Simulation summary

[DFT-PBE] FeNiCdZn (Pmm2), (001) in-plane biaxial strain of +1.2%: cell volume per atom = 15 Å³ per atom
[GFN1-xTB (tight binding)] Ga2AlP2As (P3m1): cell volume per atom = 22 Å³ per atom
[DFT-PBEsol] perovskite SrFeO3, ferromagnetic order: cell volume per atom = 11 Å³ per atom
[PET-OMat-S (machine-learned potential)] Ti7C3N4 (I4mm), (001) in-plane biaxial strain of +1%: cell volume per atom = 10 Å³ per atom
[DFT (LDA)] LiIrSc2 (Fm-3m): cell volume per atom = 16 Å³ per atom
[GFN1-xTB (tight binding)] WMo2ReSe8 (Pmm2) (remark: doubtful: it relaxed to a cell whose proportions differ from the given one's by over 8%): cell volume per atom = 19 Å³ per atom
[DFT-PBE] Sc2InHf2N5 (R-3m), [11-20] axis strained uniaxially by +2%: cell volume per atom = 13 Å³ per atom
[MACE-MPA-0 (machine-learned potential)] TaNb4N5 (Amm2): cell volume per atom = 11 Å³ per atom
[SCAN] fluorite-type PtAl2 (Fm-3m): cell volume per atom = 17 Å³ per atom; vs experiment: volume = 17.20 Å³/atom (diffraction)
[DFT (LDA)] Ba2SnTiO6 (Amm2): cell volume per atom = 13 Å³ per atom
[PBE+D3(BJ)] cubic CaF2, [001] axis strained uniaxially by +0.5%: cell volume per atom = 14 Å³ per atom; vs experiment: unstrained CaF2 (Fm-3m): volume = 13.59 Å³/atom (298 K, diffraction)
[rev-vdW-DF2] NbWSSe3 (P3m1): cell volume per atom = 21 Å³ per atom
[DFT (LDA)] GaAlP2 (R3m): cell volume per atom = 20 Å³ per atom
[DFT-PBEsol] Co2AgCu2 (C2/m), -2% uniaxial strain along [001]: cell volume per atom = 12 Å³ per atom
[DFT-PBEsol] KCuTiN2 (P-4m2), (001) in-plane biaxial strain of -0.5%: cell volume per atom = 15 Å³ per atom
[EAM (force field)] L10 AuCu (P4/mmm), -1% biaxial strain in the (001) plane: cell volume per atom = 14 Å³ per atom; vs experiment: unstrained AuCu (P4/mmm): volume = 14.39 Å³/atom (diffraction)